Computed values

Task: estimate the GGA-PBE result for Th2N2Se (P-3m1).
Answer: ρ_calc 9.31 g/cm³, decomposition energy (negative if stable) -290 meV per atom and cohesive energy 7.07 eV/atom
In the lab, Th2N2Se (P-3m1) shows a density of 9.43 g/cm³ (Ce2O2S type, X-ray density, X-ray diffraction).

Task: estimate the HSE result for NaIn3F6 (Fm-3m).
Answer: calculated energy band gap 4.06 eV

Q: What does r²SCAN give for η-carbide CCo6W6 (remark: the magnetic order is undecided)?
A: The largest atomic magnetic moment is 1.65 μ_B, the μ_0M_s is 0.69 T and the magnitude of the spin polarisation P at the Fermi energy is 29 %.

Task: estimate the r²SCAN+U result for CsF4Ni (P-62m).
Answer: largest atomic magnetic moment 0.92 μ_B, μ_0M_s 0.00 T and energy of the lowest non-ferromagnetic order relative to the ferromagnetic state -55 meV per magnetic atom

Q: What does r²SCAN give for RbAlSi3O8 (Cc)?
A: The ΔH_f is -3.02 eV/atom.

Task: estimate the r²SCAN+rVV10 result for RbVO3 (P4mm).
Answer: V/N 14.3 Å^3/atom
When RbVO3 (Pbcm) is measured, the volume is 17.18 Å³/atom (diffraction).

Q: What does r²SCAN give for Cd3Mg12Ru4Sm5 (Cmmm)?
A: The ρ_calc is 5.65 g/cm³, the decomposition energy (negative if stable) is 76 meV per atom and the DOS(E_F) is 0.47 per eV per atom.

Task: estimate the r²SCAN+rVV10 result for Nd(OH)3 (P63/m) (remark: 4f moments left out).
Answer: net magnetization 0.00 μB/atom

Q: What does r²SCANh give for LiCaSb (Pnma)?
A: The net magnetization is 0.00 μB/atom.

Q: What does an optimally tuned hybrid with spin-orbit coupling give for Ba3BiBr3O3 (R3m)?
A: The calculated energy band gap is 6.74 eV.

Q: What does r²SCAN+rVV10 give for scheelite-type rubidium periodate?
A: The ρ_calc is 4.17 g/cm³, the decomposition energy (negative if stable) is 102 meV per atom and the cohesive energy is 3.08 eV/atom.
Measurements on RbIO4 (I41/a) find a density of 3.918 g/cm³ (tetragonal, given as specific gravity).

Q: What does GGA-PBE give for RhPd3 (Pm-3m)?
A: The net magnetization is 0.00 μB/atom.

Task: estimate the r²SCAN result for BC2U5 (R-3m).
Answer: net magnetization 0.00 μB/atom

Q: What does r²SCAN+rVV10 give for Ca2ScCSb (P4/mmm)?
A: The V/N is 22.1 Å^3/atom.

Task: estimate the GGA-PBE result for AsCoSbTh (P4/nmm).
Answer: ΔH_f -0.76 eV/atom

Task: estimate the r²SCAN+rVV10 result for Al2Mn2Pt (C2/m).
Answer: largest atomic magnetic moment 3.44 μ_B, μ_0M_s 0.00 T, magnitude of the spin polarisation P at the Fermi energy 0.0 % and energy of the lowest non-ferromagnetic order relative to the ferromagnetic state -87.2 meV per magnetic atom

Q: What does r²SCAN+rVV10 give for yttrium chloride (C2/m)?
A: The energy of exfoliation is 9.2 meV Å⁻².

Q: What does r²SCAN give for BCHfNi (Cmcm)?
A: The V/N is 10.5 Å^3/atom.

Task: estimate the r²SCAN result for Mn5Te8 (P-3m1).
Answer: V/N 26.9 Å^3/atom

Q: What does r²SCAN give for Gd6O12Te (R-3)?
A: The ρ_calc is 7.78 g/cm³ and the cohesive energy is 6.47 eV/atom.

Task: estimate the HSE result for Ca2F6Pb (P-6).
Answer: calculated energy band gap 5.26 eV

Task: estimate the PBEsol, quasi-harmonic to first order result for HgTe2Zn (I-42d).
Answer: α_L (directional mean, 300 K, PBEsol) 7.6 ppm/°C, mean linear CTE (300–1000 K, PBEsol) 7.9 ppm/°C, PBEsol Grüneisen parameter γ at 300 K 0.79 and PBEsol temperature derivative of pressure at constant volume at 300 K 1.03 MPa/K

Q: What does r²SCAN+rVV10 give for CuI2O2Sr2 (I4/mmm)?
A: The V/N is 22.9 Å^3/atom.

Task: estimate the GGA-PBE result for LiSnYb (F-43m).
Answer: net magnetization 0.00 μB/atom